First-principles data

compound & symmetry & system & method & remark & result & measured \\
\hline
Bi2MgO4 & P42/mbc & lead dopant on a bismuth site (Pb_Bi) & r²SCAN & - & room-temperature linewidth of the acceptor emission band 0.55 eV & - \\
ordered Sn0.1Ge0.9 & P21 & - & r²SCAN+rVV10 & - & shear modulus 51 GPa; Young's modulus E 123 GPa & - \\
K5As4 & P1 & - & r²SCAN+rVV10 & - & mean atomic volume 35 Å³ per atom & - \\
Sr6Zr3O10S2 & P21/c & - & DD-r²SCANH with spin-orbit coupling & - & calculated band gap E_g 4.8 eV & - \\
Sr3ZnIn8I32 & P1 & - & optB86b-vdW & - & mean atomic volume 44 Å³ per atom & - \\
AgUVO6 & P21/c & - & r²SCAN+rVV10 & - & mean atomic volume 14 Å³ per atom & volume 14.01 Å³/atom (diffraction) \\
Fr3SbTe3 & R3m & - & G0W0@r²SCAN & - & calculated fundamental band gap from G₀W₀ 2.56 eV & - \\
Mg7Cd3O10 & P4/mmm & - & r²SCAN & - & mean atomic volume 11 Å³ per atom & - \\
TiTaCr2C3 & Cm & - & PBEsol & - & ρ_calc 8.38 g/cm^3; E_compound − E_competing phases 31 meV per atom; DOS at E_F 0.49 per eV per atom & - \\
Ge5Te2S8 & P-4 & (101) surface & r²SCAN & may be polar & surface energy σ 0.3 J m⁻² & - \\
TlLa2SbO6 & P21/c & (011)-oriented surface & G0W0@r²SCAN, with the vacuum from r²SCAN & - & G0W0 ionization potential of the most stable surface 5.84 eV; depth of the G0W0 quasiparticle conduction band edge below the vacuum level 1.10 eV & - \\
TiTaN3 & R3c & (10-14)-oriented surface & r²SCAN & - & surface energy σ 1.7 J m⁻² & - \\
Sc2Re3Os & P63/mmc & - & r²SCAN & - & formation energy per atom -0.4 eV atom⁻¹ & - \\
red HgI2 & - & - & HSE06+D3 & - & calculated band gap E_g 2.0 eV & band gap 2.13 eV (tetragonal, 298 K) \\
Ca2HgO2(O2) & C2/m & (111)-oriented surface & r²SCAN & - & VBM depth below vacuum 4.8 eV & - \\
Zn2Fe3RhO8 & P4332 & - & r²SCAN+U & - & free energy of adsorption ΔG_ads of OH 0.61 eV; overpotential for the oxygen evolution reaction (OER) 0.59 V; ΔG_O* − ΔG_OH* 1.03 eV & - \\
BaSrSF2 & P3m1 & - & r²SCAN+U, at the excited state's structure & - & Ce³⁺ 5d level depth below the CBM 0.84 eV & - \\
K2MgGe & Cmcm & - & r²SCANh & - & calculated lowest direct bandgap 0.81 eV; calculated electronic band gap E_g with SOC included 0.46 eV; ρ_calc 2.08 g/cm^3; E_compound − E_competing phases 52 meV per atom & - \\
MgCdHfS4 & Imma & - & r²SCAN+rVV10 & - & formation energy per atom -1.5 eV atom⁻¹ & - \\
Y2SeS2 & Pnma & - & the study of doping limits (r²SCAN, against HSE06's band edges) & - & lowest Fermi level attainable by p-type doping, referenced to the VBM -0.09 eV; n-type doping limit below the CBM -1.26 eV & - \\
BaScGa & P-62m & - & PBEsol & - & ρ_calc 4.91 g/cm^3; E_compound − E_competing phases 273 meV per atom; DOS at E_F 1.22 per eV per atom & - \\
CrFePt2 & I4/mmm & - & r²SCAN & - & mean atomic volume 14 Å³ per atom & - \\
Zr3Sb & P42/n & (001)-oriented surface & PBEsol & - & surface energy σ 1.6 J m⁻² & - \\
ordered Cu2Te0.5Se0.5 & P3m1 & (0001)-oriented surface & r²SCAN & - & surface energy σ 0.1 J m⁻² & - \\
Zr4CuAl7 & P-3m1 & (20-21)-oriented surface & r²SCAN & - & surface energy σ 1.8 J m⁻² & - \\
NaSr2Co8Al8 & P4/mmm & - & r²SCAN & - & mean atomic volume 17 Å³ per atom & - \\
CuInZrS3 & Cmcm & - & r²SCAN & - & net magnetic moment μ 0.0 μB/atom & - \\
In & P-6m2 & - & r²SCAN+rVV10 & - & mean atomic volume 26 Å³ per atom & In (I4/mmm): volume 25.49 Å³/atom (diffraction) \\
BiZrTe2 & P21/m & - & r²SCAN+rVV10 & - & formation energy per atom -0.7 eV atom⁻¹ & - \\
LaCoGe & P213 & (211)-oriented surface, spin polarization neglected & r²SCAN & - & surface energy σ 1.3 J m⁻² & - \\
Ag16Cd8RuSi7Se24S8 & Cm & - & HSEsol & - & formation energy per atom -0.4 eV atom⁻¹ & - \\
TlBiS2 & R-3m & - & HSE06 with spin-orbit coupling & - & difference between the direct and fundamental band gaps (HSE06+SOC) 0.00 eV; decrease in the HSE06 bandgap on including SOC 0.58 eV & - \\